First-principles data

PBE+D3(BJ) run on 3R-molybdenum disulphide, nanosheet, 2 layers (remark: doubtful) finished: ionization potential = 5.32 eV [measured: MoS2 (2H monolayer, P63/mmc): ionisation energy = 6.02 eV (monolayer, UPS)]
PET-OMat-S (machine-learned potential) run on SnSi₃Ge₄ in Cm, point defect Va_{Ge} (q = 0) (site 6 of 8), 48-atom cell, from the pure elements finished: E_form = 2.55 eV
PET-OMat-S (machine-learned potential) run on InGaNAs in R3m finished: atomic volume = 19.5 A^3/atom
PBE run on Li3Al2 in R-3m finished: enthalpy of formation = -0.19 eV atom⁻¹